Computed values

formula & space group & case & theory & result & experiment \\
\hline
Ti$_2$MoFe & P2/m, #10 & +2% uniaxial strain along [001] & PBE & lattice constant a 2.747 Å; unit-cell parameter b 4.114 Å; c 5.244 Å; ρ$_{calc}$ 7.003 g/cm3; ⟨d$_{NN}$⟩ 2.570 Å; smallest first-neighbour distance of molybdenum 2.609 Å & - \\
Na$_2$FeO$_4$ & Cmcm, #63 & -2.4% biaxial strain in the (001) plane & PBE & lattice constant a 5.761 Å; unit-cell parameter b 9.123 Å; c 7.339 Å; ρ$_{calc}$ 2.855 g/cm3; ⟨d$_{NN}$⟩ 1.855 Å; smallest first-neighbour distance of iron 1.642 Å & Na2FeO4 (Cmcm): a = 5.675, b = 9.349, c = 7.16 Å (powder, diffraction cell quoted from ICSD 50478, on the paper's own axes) \\
BiSi$_2$NbO$_8$ & I-4m2, #119 & - & PBE & lattice constant a 6.878 Å; c 6.010 Å; ρ$_{calc}$ 5.678 g/cm3; ⟨d$_{NN}$⟩ 1.747 Å; smallest first-neighbour distance of oxygen 1.638 Å; longest O bond length in the first coordination shell 1.661 Å & - \\
TiNiGe$_2$ & Pmn2$_1$, #31 & -1.5% uniaxial strain along [100] & PBEsol & lattice constant a 3.814 Å; unit-cell parameter b 5.832 Å; c 5.140 Å; ρ$_{calc}$ 7.315 g/cm3; ⟨d$_{NN}$⟩ 2.433 Å; smallest first-neighbour distance of titanium 2.553 Å & - \\
IrCo$_2$Ni & P3m1, #156 & - & PBE & lattice constant a 2.617 Å; c 8.182 Å; ρ$_{calc}$ 12.62 g/cm3; ⟨d$_{NN}$⟩ 2.495 Å & - \\
thortveitite (Sc$_2$Si$_2$O$_7$) & C2/m, #12 & - & PBEsol & lattice constant a 6.486 Å; unit-cell parameter b 8.502 Å; c 4.702 Å; ρ$_{calc}$ 3.387 g/cm3; ⟨d$_{NN}$⟩ 1.715 Å; conventional unit cell angle β 102.6 deg & a = 6.505, b = 8.501, c = 4.68 Å (295 K, powder X-ray diffraction, on the paper's own axes), density 3.3 g/cm³ (thortveitite) \\
GeSi2 & Imm2 & at 1 GPa & PBEsol & lattice constant a 3.892 Å; unit-cell parameter b 11.66 Å; c 5.490 Å; ρ$_{calc}$ 3.435 g/cm3; ⟨d$_{NN}$⟩ 2.362 Å; smallest first-neighbour distance of silicon 2.344 Å & - \\
GdAgSi$_2$ & C2/m, #12 & - & PBE+U & lattice constant a 16.90 Å; unit-cell parameter b 8.656 Å; c 4.479 Å; conventional unit cell angle β 104.5 deg & - \\
MnTe & P6$_3$/mmc, #194 & at 0.5 GPa & PBEsol & lattice constant a 3.973 Å; c 6.212 Å; ρ$_{calc}$ 7.140 g/cm3; ⟨d$_{NN}$⟩ 2.770 Å; smallest first-neighbour distance of manganese 2.770 Å; longest Mn bond length in the first coordination shell 3.106 Å & MnTe (P63/mmc) at ambient pressure: a = 4.145, c = 6.71 Å (298 K, synchrotron powder XRD); MnTe (hexagonal, P63/mmc) at ambient pressure: density 6 g/cm³ (298 K) \\
Sr$_2$PbO$_4$ & Pbam, #55 & +1.5% uniaxial strain along [100] & PBEsol & lattice constant a 6.243 Å; unit-cell parameter b 10.01 Å; c 3.504 Å; ρ$_{calc}$ 6.770 g/cm3; ⟨d$_{NN}$⟩ 2.287 Å; smallest first-neighbour distance of lead 2.129 Å & Sr2PbO4 (orthorhombic Pbam): a = 6.159, b = 10.078, c = 3.502 Å (single crystal, single-crystal X-ray diffraction, on the paper's own axes) \\
cubic BaTiO$_3$ & - & - & r2SCAN & lattice constant a 3.994 Å; ρ$_{calc}$ 6.077 g/cm3; ⟨d$_{NN}$⟩ 2.162 Å; smallest first-neighbour distance of titanium 1.997 Å; longest Ti bond length in the first coordination shell 1.997 Å & a = 4.009 Å (cubic, above 120 C), density 6 g/cm³ (cubic perovskite, approximate) \\
CaPbAl$_4$Te$_8$ & P422, #89 & - & PBE & lattice constant a 8.215 Å; c 6.757 Å; ρ$_{calc}$ 5.010 g/cm3; ⟨d$_{NN}$⟩ 2.765 Å & - \\
Hf$_2$SSe$_2$Te & P3m1, #156 & P3m1 order with 20% unlike pairs & PBE+D3(BJ) & lattice constant a 3.706 Å; c 12.37 Å; ρ$_{calc}$ 7.613 g/cm3; ⟨d$_{NN}$⟩ 2.655 Å & - \\
GaAl$_3$O$_6$ & R-3, #148 & +2% biaxial strain in the (0001) plane & PBE & lattice constant a 5.027 Å; c 13.57 Å; ρ$_{calc}$ 4.138 g/cm3; ⟨d$_{NN}$⟩ 1.904 Å; smallest first-neighbour distance of aluminum 1.881 Å; longest Al bond length in the first coordination shell 2.046 Å & - \\
HfTiV2O8 & Cmm2 & - & r2SCAN & lattice constant a 6.470 Å; unit-cell parameter b 6.517 Å; c 6.029 Å; ρ$_{calc}$ 5.959 g/cm3; ⟨d$_{NN}$⟩ 1.921 Å; smallest first-neighbour distance of vanadium 1.883 Å & - \\
KLiTa$_2$O$_6$ & Pmm2, #25 & +0.8% uniaxial strain along [010] & PBE & lattice constant a 4.002 Å; unit-cell parameter b 8.066 Å; c 4.027 Å; ρ$_{calc}$ 6.437 g/cm3; ⟨d$_{NN}$⟩ 2.038 Å; smallest first-neighbour distance of tantalum 1.884 Å & - \\